DFT results

compound  symmetry  method  result  lab value
Sr<sub>2</sub>ZnN<sub>2</sub>  No. 139  HSE06@PBE  calculated min. direct gap 1.748 eV  -
cubic Rb<sub>2</sub>TeBr<sub>6</sub>  -  PBE0@PBE  calculated band gap 3.35 eV  optical gap 2.0 eV (300 K, diffuse reflectance)